Calculated properties

Cd2STe (R3m) by DFT (LDA) (remark: without LO-TO splitting) → highest Γ-point phonon frequency 266 cm-1
MnCoF4 (Cmm2), +1.6% uniaxial strain along [010] by DFT (PBE) (remark: doubtful) → hole effective mass mh* harmonically averaged over directions 6.914 m0
tetragonal Nb5Ge3, -1% biaxial strain in the (001) plane by DFT (r2SCAN) → density of states N(E) averaged over approximately EF ± 0.4 eV 0.393 states/eV per atom, elastic strain energy 4.100 meV per atom, avg. in-plane stress (+ = tension) -3.812 GPa
YAu4Al8 (I4/mmm) by revTPSS (remark: doubtful: it includes the strain energy of another functional's geometry) → E_form -0.33 eV per atom
auricupride (AuCu3) by DFT (PBEsol) → density of states N(E) averaged over approximately EF ± 0.2 eV 0.293 states/eV per atom, avg. Fermi velocity vF 8.555 10⁵ m/s
Al3P2As (P3m1) by PBEsol+D3(BJ) → E_form -0.46 eV per atom
HfO2 (Pca21), +3% biaxial strain in the (001) plane by DFT (PBE) → elastic strain energy 23.39 meV per atom, avg. in-plane stress (+ = tension) 9.639 GPa
InGaPSb (R3m), -1% biaxial strain in the (0001) plane by PET-OMAD-S (machine-learned potential) → elastic strain energy 1.738 meV per atom, avg. in-plane stress (+ = tension) -1.051 GPa
SbTiNbO6 (P-1), +1% biaxial strain in the (001) plane, other dimensions held by DFT (LDA) → calculated Eg (direct) 2.195 eV
FeNiB2 (Amm2), +1.5% uniaxial strain along [100] by DFT (PBE) → unit-cell parameter a 3.041 Å, b 2.893 Å, c-axis length 7.322 Å, crystal density 7.020 g/cm³, ⟨dNN⟩ 1.968 Å, shortest Fe–neighbor distance in the first coordination shell 2.112 Å
beta-Ga2O3 (C2/m), +4.5% biaxial strain in the (001) plane by PBE+D3(BJ) → elastic strain energy 41.75 meV per atom, avg. in-plane stress (+ = tension) 13.13 GPa
Hf3Ni3Sb4 (I-43d) by DFT (PBE) → E_form -0.56 eV per atom
Sn2CSe6 (C222) by SevenNet-l3i5 (machine-learned potential) (remark: doubtful: it relaxed to a cell whose proportions differ from the given one's by over 8%) → frequency of the lowest Γ-point optical mode (negative values denote imaginary frequencies) -29.75 cm-1
wurtzite MnO, spins ferromagnetic by DFT (PBEsol) → unit-cell parameter a 3.400 Å, c-axis length 5.311 Å, crystal density 4.431 g/cm³, ⟨dNN⟩ 2.049 Å; vs expt.: MnO (P63mc): a = 3.372, c = 5.386 Å (diffraction); MnO (rocksalt, Fm-3m): density = 5.45 g/cm³
GaBSb2 (P3m1) by revPBE (remark: without LO-TO splitting) → highest Γ-point phonon frequency 521 cm-1
GaP (P63mc), on the lattice of GaAs by r2SCAN+SOC → calculated Eg (direct) 0.998 eV; vs expt.: GaP (wurtzite, P63mc): band gap = 2.13 eV (nanostructure, 4 K)
Ru3Nb2N5 (R-3m) by DFT (PBE) → crystal density 9.095 g/cm³, ⟨dNN⟩ 2.161 Å, unit-cell parameter a 3.219 Å, c-axis length 34.13 Å, average Ru-site bond length (6 nearest neighbors) 2.161 Å
CrAl2F9 (P-3m1) by DFT (r2SCAN) → maximum atom-resolved spin moment 2.840 μB
GdFe2Ga9 (P6/mmm) by PBE+U → unit-cell parameter a 8.035 Å, c-axis length 3.678 Å
Ba2SrZr2SnO9 (P3m1), at 12 GPa by DFT (PBE) → unit-cell parameter a 5.801 Å, c-axis length 7.092 Å, crystal density 6.487 g/cm³, ⟨dNN⟩ 2.212 Å, shortest O–neighbor distance in the first coordination shell 2.034 Å, longest O–X distance (X = first-shell neighbor) 2.062 Å
Sn5Ge3 (Cm), +3% uniaxial strain along [010] by DFT (r2SCAN) → longest Sn–X distance (X = first-shell neighbor) 2.842 Å, average transverse strain -0.677 %
BiNbC2 (P63mc) by r2SCAN+D3(BJ)-ATM → electron band mass 0.41 m0
Sc2AlGaN4 (P-1), P-1 order with 80% unlike pairs by DFT (PBE) → E_form -1.17 eV per atom
Mo4S3Te5 (Pm) by PET-OMAD-S+D3(BJ) (machine-learned potential) (remark: without LO-TO splitting) → highest Γ-point phonon frequency 402 cm-1